| compound | space group | system | experimental value | theory | remark | result |
|---|---|---|---|---|---|---|
| Heusler Ni2MnSb | Fm-3m | - | - | r2SCAN meta-GGA | - | ρ 8.91 g/cm³; E_hull (compound itself excluded from the hull) 109 meV per atom; cohesive energy E_c 3.96 eV atom⁻¹; total DOS at the Fermi energy 0.51 per eV per atom |
| cubic Cu4 Hf1 Te4 | P-43m | - | - | r2SCAN+rVV10 | - | mean atomic volume 24.4 Å³ per atom |
| orthorhombic Si2 Te1 | Cmcm | - | - | HSE06+D3 | - | net magnetic moment μ 0.00 Bohr magnetons per atom |
| monoclinic C4 In1 Ta8 | C2/m | - | - | r2SCAN meta-GGA | - | bulk modulus 235 GPa |
| orthorhombic Mg2 N3 Ta1 | Cmc21 | temperature: 300 | - | Boltzmann equation in PET-OMAD, on a structure that the potential relaxed and DFT didn't | - | average κ_L at room temperature (MLIP, BTE) 28.66 W/m·K; phonon thermal conductivity in the direction of highest conductivity at room temperature from Boltzmann transport calculations with an ML potential 32.28 W/m·K; smallest principal value of the MLIP-based BTE lattice thermal conductivity tensor at room temperature 26.63 W/m·K; anisotropy factor κ_lat(max)/κ_lat(min) at room temperature from the BTE with MLIP force constants 1.21; orientation-averaged phonon thermal conductivity at room temperature excluding phonon-isotope scattering (BTE with MLIP force constants) 29.22 W/m·K; mean frequency-normalised phonon linewidth at room temperature from MLIP-based Boltzmann transport 0.69 % |
| triclinic Lu4 O12 Zr3 | P-1 | - | - | r2SCAN meta-GGA | - | κ_lat along the highest-conductivity axis (T = 300 K, r²SCAN) 5.63 W/m·K |
| L12 Pt3Pb | Pm-3m | - | volume 16.71 Å³/atom (diffraction) | r2SCAN meta-GGA | - | mean atomic volume 17.2 Å³ per atom |
| monoclinic Au6 Cu5 In1 | P2/m | - | - | Meep, on r2SCAN | - | extinction ratio of the wire-grid polarizer at 193 nm 16.4 dB; wire grid polariser transmission at 193 nm 26 % |
| orthorhombic Mo4 O11 Tm4 | Pbam | - | - | r2SCANh | 4f levels left out | computed direct gap E_g^dir 0.77 eV |
| Cs2AuHg | Amm2 | - | - | r2SCAN meta-GGA | - | formation energy from the elements -0.32 eV atom⁻¹ |
| Rb2Sn(OH)6 | R-3 | - | - | r2SCAN+rVV10 | - | ρ 3.93 g/cm³; E_hull (compound itself excluded from the hull) -29 meV per atom; cohesive energy E_c 3.90 eV atom⁻¹ |
| La4Sn2Sb | I-42d | - | - | r2SCAN meta-GGA | - | shear modulus μ 27 GPa; E 69 GPa |
| cubic Si1 Tc2 V1 | Fm-3m | - | - | r2SCAN meta-GGA | - | bulk modulus 280 GPa |
| CuFeO3 | R-3 | temperature: 300 | - | Boltzmann equation in the hybrid HSE06 | without scattering by spins | mean phonon thermal conductivity at room temperature from Boltzmann transport with the HSE06 hybrid functional 14.81 W/m·K; HSE06 Boltzmann-transport lattice thermal conductivity κ_l along the poorest-conducting direction at room temperature 14.70 W/m·K; anisotropy factor κ_lat(max)/κ_lat(min) at room temperature from the BTE with the HSE06 hybrid functional 1.02 |
| tetragonal Al2 B1 Fe5 | I4/mcm | (110) surface plane | - | r2SCAN meta-GGA | - | surface energy γ 1.75 J/m2 |
| monoclinic Cu1 Pd1 Sr2 | P21/m | - | - | r2SCAN meta-GGA | - | mean atomic volume 27.7 Å³ per atom |